Computed values

With DFT-LDA, we obtain for sodium indate in R3̄m a volume of 12.0 Å³ per atom.
With r2SCAN meta-GGA, we obtain for ordered Zn₀.₇₅Cd₀.₂₅S in P4̄3m a volume of 20.8 Å³ per atom.
With PET-MAD-S 1.6 (machine-learned potential), we obtain for Rb₂AgInBr₅Cl in I4mm a volume of 32.2 Å³ per atom.
Calculations on In2AlP2As in Imm2 with DFT (PBE) yield a volume of 25.3 Å³ per atom.
With SevenNet-l3i5 (machine-learned potential), we obtain for B2PN in Pmc21 a volume of 8.4 Å³ per atom.
With MACE-MPA-0 (machine-learned potential), we obtain for ordered BaPd₂PSb₀.₅As₀.₅ in I4mm a volume of 22.7 Å³ per atom.
With DFT (PBE), we obtain for gadolinium scandate in P3̄m1 a volume of 12.8 Å³ per atom. Measurements on GdScO3 (Pnma) find a volume of 12.47 Å³/atom (diffraction).
Calculations on cubic germanium monotelluride in Fm3̄m with DFT (PBEsol) yield a volume of 25.6 Å³ per atom. Measurements on it find a volume of 26.81 Å³/atom (diffraction).
Calculations on strontium fluoride in Pnma with PET-MAD-S 1.6+D3(BJ) (machine-learned potential) yield a volume of 14.6 Å³ per atom. As measured, SrF2 (Fm-3m) has a volume of 16.26 Å³/atom (diffraction).
With r2SCAN+D4, we obtain for AgAlO2 in C2/m a volume of 10.3 Å³ per atom. In experiments on AgAlO2 (P63/mmc), the volume is 11.09 Å³/atom (diffraction).
With DFT-LDA, we obtain for W₃Pd₃SiGe₂ in P6̄ a volume of 14.5 Å³ per atom.
With DFT (PBEsol), we obtain for europium monosulfide in Fm3̄m a volume of 23.3 Å³ per atom. When it is measured, the volume is 26.58 Å³/atom (diffraction).
With PET-OMAD-S (machine-learned potential), we obtain for In₃As₂Sb in Imm2 a volume of 30.2 Å³ per atom.
Calculations on ordered Hf₀.₅Ti₀.₅O₂ in P2₁ with SevenNet-0 (machine-learned potential) yield a volume of 10.4 Å³ per atom.
With DFT (PBEsol), we obtain for ordered Cs₀.₇₅Rb₀.₂₅Br₀.₅I₀.₅ in R3̄m a volume of 49.1 Å³ per atom.
With SevenNet-l3i5 (machine-learned potential), we obtain for Sc₆In₂CN in Fm3̄m a volume of 18.4 Å³ per atom.
Calculations on ordered Ge₀.₂₅Sn₀.₁₂₅Si₀.₆₂₅ in R3m with PET-OMAD-S (machine-learned potential) yield a volume of 22.2 Å³ per atom.
Calculations on zinc-blende ZnSe with Stillinger-Weber (force field) yield a volume of 22.8 Å³ per atom. Measurements on ZnSe (F-43m) find a volume of 22.76 Å³/atom (diffraction).
With rigid-ion Morse (force field), we obtain for ScAl₃O₆ in R3 a volume of 9.2 Å³ per atom.
With DFT-LDA, we obtain for PbCdSe₂ in P4/mmm a volume of 24.6 Å³ per atom.
With DFT (PBE), we obtain for InAlPSb in Pm a volume of 28.0 Å³ per atom.
With DFT (PBEsol), we obtain for ZrPtSi2 in Pmn21 a volume of 15.5 Å³ per atom.
Calculations on ordered In₀.₅Ga₀.₅P₀.₇₅As₀.₂₅ in Cmm2 with MACE-MPA-0 (machine-learned potential) yield a volume of 24.4 Å³ per atom.
With r2SCAN meta-GGA, we obtain for InGa2Al3As6 in Cm a volume of 23.7 Å³ per atom.